Simulation summary

| Compound | Space group | Case | Method | Remark | Result | measured |
|---|---|---|---|---|---|---|
| AgBiF6Tl2 | P2_1/c | - | hybrid DFT (HSE06) | - | calculated energy band gap 4.02 eV | - |
| lithium antimony hexafluoride (LiSbF6) | P4_2/m | - | DFT-PBE | - | density 2.90 g/cm^3; energy relative to the most stable decomposition products 19 meV atom⁻¹; cohesive energy per atom 3.89 eV atom⁻¹ | - |
| TlCaCl3 | Pm-3m | - | hybrid DFT (HSE06) | - | formation enthalpy -1.96 eV atom⁻¹ | - |
| MnF3 | R-3 | - | r²SCAN+U | - | formation enthalpy -2.76 eV atom⁻¹ | MnF3 (C2/c): formation enthalpy = -261 kcal/mol (298.15 K) |
| Cs2F6LiLu | Fm-3m | - | DFT (r2SCAN) | - | magnetization M 0.00 Bohr magnetons per atom | - |
| LiRh2O4 | Fd-3m | - | DFT (r2SCAN) | - | maximum local moment m_max 0.28 Bohr magnetons; saturation magnetic polarisation Js 0.15 T; absolute spin polarisation at the Fermi level 96 % | - |
| Al2La2O7Sr | I4mm | - | DFT (r2SCAN) | - | magnetization M 0.00 Bohr magnetons per atom | - |
| BrCsCu2I2 | Cmcm | - | DFT (r2SCAN) | - | formation enthalpy -0.79 eV atom⁻¹ | - |
| IrLi2Si3 | P6_3/mmc | - | DFT-PBE | - | magnetization M 0.00 Bohr magnetons per atom | - |
| cubic double perovskite barium magnesium tungstate | - | - | DFT (r2SCAN) | - | energy released on CO2 uptake 1.47 eV per molecule; CO2 mass uptake (step 1) 7.6 % | - |
| EuYBrF4 | I4/mmm | - | DFT (r2SCAN) | the magnetic order is undecided | maximum local moment m_max 6.77 Bohr magnetons; saturation magnetic polarisation Js 0.63 T; energy by which FM order is favored over the best competing order 0.0 meV per magnetic atom | - |
| ordered NaIn0.5Al0.5Te2 | I-4 | - | DFT (r2SCAN) | - | K0 22 GPa | - |
| tungsten(IV) sulfide (WS2) | P2_1/m | - | DFT-PBE | - | mean atomic volume 22.0 Å³/atom | WS2 (R3m): volume = 17.74 Å³/atom (diffraction) |
| Bi2LiO6Os | R3 | - | DFT (r2SCAN) | - | magnetization M 0.00 Bohr magnetons per atom | - |
| Sr3TeS2 | P-3m1 | - | DD-r²SCANH with spin-orbit coupling | - | calculated energy band gap 2.57 eV | - |
| Tl2CoPdF6 | P4/mmm | - | r²SCANh | - | mean atomic volume 15.0 Å³/atom | - |
| Br6In2Zr | P2_1/c | - | hybrid DFT (HSE06) | - | calculated energy band gap 2.58 eV | - |
| GdReO4Br2 | I-4m2 | transition: Néel | the spins' linear response (PBE+U, then linear spin waves) | - | linear-response magnon bandwidth W 0.000 meV; magnon velocity from linear response 0.1 km/s | - |
| Ba2Cl6Ra | Immm | - | r²SCAN0 | - | magnetization M 0.00 Bohr magnetons per atom | - |
| La2O2I | P4/nmm | - | r²SCAN+rVV10 | - | formation enthalpy -3.09 eV atom⁻¹ | - |
| tetragonal CrB | I41/amd | - | DFT-PBE | - | mean atomic volume 8.3 Å³/atom | CrB (Cmcm): volume = 8.50 Å³/atom (diffraction) |
| HgPtSc | F-43m | - | DFT (r2SCAN) | - | magnetization M 0.00 Bohr magnetons per atom | - |
| BaCr2O4 | Fd-3m | - | DFT-PBE | - | formation enthalpy -2.03 eV atom⁻¹ | - |
| Al3Co8Nb4Si | I4/mmm | - | DFT (r2SCAN) | - | mean atomic volume 12.9 Å³/atom | - |
| Cs2MnVF6 | Fm-3m | - | DFT (r2SCAN) | - | density 5.10 g/cm^3; energy relative to the most stable decomposition products 14 meV atom⁻¹; cohesive energy per atom 4.47 eV atom⁻¹ | - |
| H7Hf4 | P-42m | without spin polarization | DFT (r2SCAN) | - | shear modulus G 27 GPa; modulus of elasticity 77 GPa | - |
| GdTe | Pm-3m | - | DFT-PBE | - | magnetization M 3.83 Bohr magnetons per atom | - |
| CdAlGeN3 | Cc | - | HSEsol | - | calculated energy band gap 2.72 eV | - |
| Li10Be2O7 | P-1 | - | DFT-PBE | - | density 2.05 g/cm^3; cohesive energy per atom 4.40 eV atom⁻¹ | - |
| FeHfO6Ta | P-42_1m | - | DFT-PBE | - | mean atomic volume 11.8 Å³/atom | - |
| Eu2PI | R-3m | - | r²SCAN+rVV10 | - | formation enthalpy -1.68 eV atom⁻¹ | - |
| Ra2MnO4 | Fmm2 | - | r²SCAN+rVV10 | - | maximum local moment m_max 2.41 Bohr magnetons; saturation magnetic polarisation Js 0.00 T; energy by which FM order is favored over the best competing order -10 meV per magnetic atom | - |